Computed values

EuCuGa3 in I4mm
functional: DFT-r2SCAN
formation energy from the elements: -0.49 eV/atom

ThSF2 in #11
functional: DFT-r2SCAN
formation energy from the elements: -3.59 eV/atom

Ac2BiTe in #227
functional: DFT-r2SCAN
formation energy from the elements: -1.55 eV/atom

In2Ti4N5 in #164
functional: DFT-r2SCAN
formation energy from the elements: -1.39 eV/atom

Ni2Ga in #10
functional: DFT-r2SCAN
formation energy from the elements: -0.27 eV/atom

Pr5Fe2B6 in #166
functional: DFT-r2SCAN
formation energy from the elements: -0.33 eV/atom

BaMg2Ag3 in #139
functional: DFT-r2SCAN
formation energy from the elements: -0.09 eV/atom

AuCu3-type YPt3
functional: DFT-r2SCAN
formation energy from the elements: -1.06 eV/atom
expt.: formation enthalpy = -347.6 kJ/mol (direct synthesis calorimetry)